{"formula": "RbBa2PCl2(11-20) surface", "sg": "#187", "case": "8.9 Å film", "xc": "PET-OMAD-S (machine-learned potential)", "surface energy [J m⁻²]": 0.38}
{"formula": "AlBN2", "case": "nanosheet", "xc": "HSE", "E_vac − E_VBM [eV]": 6.14}
{"formula": "Ba2TiNbO6", "sg": "#225", "xc": "GGA-PBEsol", "ρ [g/cm^3]": 6.488, "average nearest-neighbor distance ⟨dNN⟩ [Å]": 2.177, "a [Å]": 8.060, "mean interatomic distance between barium and its 12 nearest neighbouring atoms [Å]": 2.850}
{"formula": "skippenite (Bi2Se2Te)", "xc": "HSE06@PBE", "calculated direct band gap [eV]": 0.956, "measured": "Bi2Se2Te (alloy, R-3m): band gap = 0.25 eV (ARPES at 10-80 K)"}